DFT results

HSE06+D3 predicts that Se2S (P21) has a theoretical band gap of 2.63 eV. mBEEF gives Zr2Pd2InAs (I-42d) an average volume per atom of 20.0 Å³ per atom. DFT (PBEsol) gives Ge2ZrSnO6 (Pm) a formation energy per atom of -1.88 eV per atom. DFT-LDA gives CaCdPH (P63mc) a directionally averaged hole effective mass (harmonic mean) of 0.563 m₀. HSE06 hybrid DFT predicts that YHfNO2 (I212121) (pressure: 5 GPa) has a theoretical lowest direct band-gap energy E_dir of 4.272 eV and a directionally averaged hole effective mass (harmonic mean) of 0.970 m₀. HSEsol predicts that YIn4 (P21/m) has an average DOS within approximately ±0.2 eV of the Fermi level of 0.349 states/eV per atom. r2SCAN meta-GGA predicts that ScHfN (P-6m2) (pressure: 5 GPa) has a cell parameter a of 3.131 angstrom, a cell parameter along the c axis of 10.54 angstrom, a mass per unit volume of 8.815 g/cm3, an average nearest-neighbor distance of 2.351 angstrom, a shortest N–neighbor distance in the first coordination shell of 2.177 angstrom and a longest center-to-vertex distance in the N coordination polyhedron of 2.263 angstrom. r2SCAN meta-GGA gives AgAl3Bi2Se2 (P-4m2) (pressure: 1 GPa) an average volume per atom of 27.7 Å³ per atom. HSE06 hybrid DFT predicts that Sr5N2Se2 (C2/m) ((001) plane strained biaxially by -3%) has an average volume per atom of 25.5 Å³ per atom. DFT (PBEsol) gives Cr2Fe5Ni (I4/mmm) (remark: doubtful) a magnetization M of 0.52 μB per atom. r²SCAN+D4 gives C2H9N4O4P (Cc) an average volume per atom of 8.9 Å³ per atom. In experiments on it, the volume is 9.31 Å³/atom (293 K, diffraction). DFT-LDA gives NiSeS (P213) an average volume per atom of 14.8 Å³ per atom. rVV10 predicts that C7H3ClN2O2 (P-1) (pressure: 1.5 GPa) (remark: doubtful) has a directionally averaged hole effective mass (harmonic mean) of 3.154 m₀. AM05 gives NaFeH3 (P63/mmc) (parallel spin configuration) a magnetization M of 0.36 μB per atom. r2SCAN meta-GGA gives V2CrMo (P4/mmm) an average volume per atom of 13.3 Å³ per atom. ADP (force field) gives Nb (Im-3m) a longitudinal sound velocity vl (polycrystalline) of 5.062 km/s, a polycrystalline shear wave velocity of 2.453 km/s and a ΘD (elastic) of 314.7 K. As measured, it has a longitudinal speed of sound of 5068 m/s (293 K), a transverse speed of sound of 2100 m/s (bcc) and a Debye temperature of 275 K (compiled low-temperature limit). PET-OMAD-S (machine-learned potential) gives Cd2Sn4Se5Te (P3m1) an average volume per atom of 25.7 Å³ per atom. DFT (PBEsol) predicts that Ti4AlC2Te (P-6m2) has a formation energy per atom of -0.75 eV per atom. MACE-MPA-0 (machine-learned potential) predicts that Ta5Mn2 (C2/m) has an average volume per atom of 16.0 Å³ per atom. MACE-MPA-0 (machine-learned potential) gives Nb2Cr3Ru (R-3m) an average volume per atom of 14.4 Å³ per atom. r2SCAN meta-GGA gives CoCu3Al6 (P3m1) (-1.5% uniaxial deformation along [1-100]) an average volume per atom of 14.0 Å³ per atom. SevenNet-0 (machine-learned potential) predicts that ordered Mg0.5Zn0.5Se (I-42d) has a B0 of 51 GPa. TASK gives CdSnSb2 (Pmn21) a theoretical band gap of 0.00 eV. DFT (PBEsol) gives CdYCu4 (F-43m) a theoretical band gap of 0.00 eV.